{"formula": "Ce2(CN2)3", "sg": "C2/m", "xc": "r²SCAN+rVV10", "shear modulus G [GPa]": 32, "modulus of elasticity in tension [GPa]": 86}
{"formula": "Cd3PCl3", "sg": "#164", "xc": "DD-RSH-CAM with spin-orbit coupling", "calculated DD-RSH-CAM minimum direct gap minus fundamental gap [eV]": 0.15}
{"formula": "TlAsS2", "sg": "#14", "xc": "r²SCAN+rVV10", "cell volume per atom [Å^3/atom]": 25.8, "lab value": "volume 25.76 Å³/atom (diffraction)"}
{"formula": "Cs2AgNbS4", "sg": "Fddd", "xc": "r²SCAN", "cell volume per atom [Å^3/atom]": 33.2, "lab value": "volume 32.21 Å³/atom (diffraction)"}
{"formula": "Ni2TmSi2", "sg": "#139", "xc": "r²SCAN", "cell volume per atom [Å^3/atom]": 14.4}
{"formula": "(110)-oriented RuInSr2O6 surface", "sg": "#14", "xc": "r²SCAN", "remark": "perhaps lowered by a distortion", "surface energy [J m-2]": 1.45}
{"formula": "Al3LaO6", "sg": "#15", "case": "vanadium at the Al position", "xc": "the study of a defect in HSE06 (with r²SCAN's lattice and size correction)", "donor level below the CBM (HSE06) [eV]": 2.57, "HSE06 defect acceptor level above the VBM [eV]": 4.91, "deepest defect level from the nearest band edge (HSE06) [eV]": 2.57}
{"formula": "(132)-oriented Hf3ThN5 surface", "sg": "#63", "xc": "r²SCAN", "vacuum work function [eV]": 1.97}
{"formula": "GaB15As8P8", "sg": "#5", "xc": "r²SCANh", "calculated electronic band gap [eV]": 1.62}
{"formula": "PdNa3As3", "sg": "#62", "xc": "r²SCAN", "cell volume per atom [Å^3/atom]": 23.0}
{"formula": "(111)-oriented Ga16Co3Gd4 surface", "sg": "#123", "xc": "r²SCAN", "vacuum work function [eV]": 3.72}
{"formula": "(112)-oriented Ga5Zn3La2 surface", "sg": "#115", "case": "slab: large", "xc": "RPBE", "H adsorption energy (RPBE) [eV]": -0.148, "CO adsorption energy using the revised PBE functional of Hammer, Hansen and Nørskov [eV]": -0.45, "ΔE_H* − ΔE_CO* from RPBE [eV]": 0.30}
{"formula": "AgAu", "sg": "R-3m", "xc": "r²SCAN", "cell volume per atom [Å^3/atom]": 17.4}
{"formula": "Ca4Ti3SnSi4O20", "sg": "P-1", "case": "(11-2) surface", "xc": "r²SCAN", "surface energy [J m-2]": 0.80}
{"formula": "double perovskite TaAlCa2O6", "xc": "r²SCAN", "ρ [g cm⁻³]": 5.77, "energy relative to the most stable decomposition products [meV/atom]": -30, "E_coh [eV per atom]": 6.63}
{"formula": "(110)-oriented MoSi surface", "sg": "#129", "xc": "GGA-PBEsol", "surface energy [J m-2]": 2.36}